Mo3Pt [Pm-3n], at the lattice parameters of Nb3Pt by DFT-LDA (remark: doubtful: the average over energy may be far from the value at the Fermi level itself, and can even change the other way) → density of electronic states g(E) within roughly 0.2 eV on either side of the Fermi level 1.173 states/eV per atom
BaTi2O5 [Pmmn] by r²SCAN → calculated band-gap energy 3.62 eV; vs experimental value: BaTi2O5 (C2): band gap = 3.4 eV (single crystal, optical absorption edge)
Zr2PSeS [P2/m] by HSE06+D3(BJ) → E_f -1.66 eV per atom
scheelite-type ErVO4 by MS1 → maximum site-projected spin moment 2.908 Bohr magnetons